crystal & symmetry & system & measured & method & remark & result \\
\hline
RbYCr2O6 & P4/mmm & spins alternating (001) planes & - & hybrid DFT (HSE06) & - & net magnetic moment μ 0.01 μB/atom \\
Au-In-Sn compound Au₃In₂Sn₃ & Pm, monoclinic & - & - & DFT (PBE) & - & ΔH_f -0.10 eV per atom \\
BaMgTe₂O₇ & Ama2, orthorhombic & - & - & HSE06@PBE & - & computed minimum vertical band gap 3.825 eV \\
rubidium palladium platinum carbide Rb₄PdPtC₄ & C2/m, monoclinic & shear strain of +3% between the [010] and [100] directions & - & DFT (PBEsol) & - & energy relative to the unstrained structure 0.684 meV per atom; shearing stress (τ) 0.296 GPa \\
cobalt nickel silicide CoNi₄Si₁₀ & R3̄m, rhombohedral & ε = -2.25% along [0001], all other strain components zero & - & DFT (r2SCAN) & - & electronic density of states near the Fermi level (within about 0.4 eV) 0.189 states/eV per atom; energy relative to the unstrained structure 7.233 meV per atom; applied uniaxial stress (σ > 0 for tension) -8.221 GPa \\
ZrSi₂O₆ & C2, monoclinic & - & - & RPBE & - & average volume per atom 16.4 A^3/atom \\
cubic zinc(II) sulfide & - & - & shear modulus = 30.9 GPa (isotropic average of measured elastic constants), Young's modulus = 74.5 GPa (Cleartran grade), C44 = 46.1 GPa (cubic, 293 K), transverse speed of sound = 2.56 km/s (sphalerite, mean value for mineral), Debye temperature = 330 K (cubic) & PBEsol+D3(BJ) & - & G_H 24.44 GPa; Young's modulus E in the Hill approximation 66.82 GPa; C44 35.80 GPa; transverse wave speed c_T in a polycrystalline solid 2.370 km s⁻¹; θ_D from the mean sound velocity 300.1 K \\
AlBNAs & R3m & - & - & PET-OMat-S (machine-learned potential) & - & ΔH_f -0.57 eV per atom \\
indium sulphide & R3̄c, rhombohedral & under biaxial strain of +3% in the (112̄0) plane, other dimensions fixed & unstrained In2S3 (β, I41/amd): smallest direct gap = 2.03 eV (300 K, optical) & PBE+D3(BJ) & - & computed minimum vertical band gap 0.346 eV \\
AlB2-type calcium disilicide & P6/mmm, hexagonal & - & CaSi2 (P-3m1): volume = 22.25 Å³/atom (diffraction) & SevenNet-0 (machine-learned potential) & - & average volume per atom 20.5 A^3/atom \\
ZnGe2O5 & Cmcm & - & - & SevenNet-l3i5 (machine-learned potential) & - & G_H 60.69 GPa; Young's modulus E in the Hill approximation 162.3 GPa; Poisson's ratio (Hill) 0.337; polycrystalline longitudinal sound velocity 6.770 km s⁻¹; transverse wave speed c_T in a polycrystalline solid 3.356 km s⁻¹; θ_D from the mean sound velocity 501.3 K \\
K₂MnC₂O₆ & Fdd2, orthorhombic & - & - & PBE+U & - & average volume per atom 16.4 A^3/atom \\
hafnium vanadium sulfide Hf₃VS₈ & P3̄m1, trigonal & - & - & MS2 & - & net magnetic moment μ 0.08 μB/atom \\
scandium yttrium aluminum oxide ScYAl₂O₆ & P4/mmm, tetragonal & - & - & MACE-MPA-0 (machine-learned potential) & - & average volume per atom 9.9 A^3/atom \\
Ga₂InB₃Sb₆ & R3, rhombohedral & at 3 GPa & - & rev-vdW-DF2 & - & mass per unit volume 6.283 g/cm³; avg. NN distance r_NN 2.194 Å; Sb-site bond distance averaged over the first neighbor shell 2.264 Å \\
scandium gallium aluminum oxide Sc₂GaAlO₆ & P6̄m2, hexagonal & -3.6% biaxial strain parallel to (0001) & - & GW (G0W0@PBE) & - & computed band gap 5.42 eV \\
Pt2CoNi2Al5 & C2/m & -1.6% uniaxial strain along [010] & - & PET-OMat-S (machine-learned potential) & - & average volume per atom 13.1 A^3/atom \\
potassium manganese gold oxide K₄MnAuO₅ & Cmcm, orthorhombic & - & - & DFT (r2SCAN) & - & net magnetic moment μ 0.36 μB/atom \\
tungsten rhenium sulfide WReS₄ & P6̄m2, hexagonal & - & - & DFT (PBE) & - & electronic density of states near the Fermi level (within about 0.2 eV) 0.628 states/eV per atom; largest local spin magnetic moment μ_spin 0.000 μB \\
magnesium germanium nitride & R3m, rhombohedral & at 10 GPa & - & PET-OMAD-S (machine-learned potential) & without LO-TO splitting & highest optical phonon frequency at Γ 857 cm-1 \\
AuBiTeSe & R3m, rhombohedral & - & - & revPBE & - & ΔH_f -0.05 eV per atom \\
chromium titanium zirconium nitride CrTiZrN₃ & Imm2, orthorhombic & -0.5% biaxial strain parallel to (001) & - & DFT (PBE) & - & maximum distance from Cr to its first-shell neighbors 2.187 Å; (001) out-of-plane strain 0.385 % \\
Fe-Co-Pt-Ni compound FeCoPtNi & Pmmm, orthorhombic & - & - & SevenNet-l3i5 (machine-learned potential) & - & average volume per atom 12.3 A^3/atom \\
CuMnSeTe & Fmm2, orthorhombic & - & - & rev-vdW-DF2 & not the ground state & largest local spin magnetic moment μ_spin 3.310 μB \\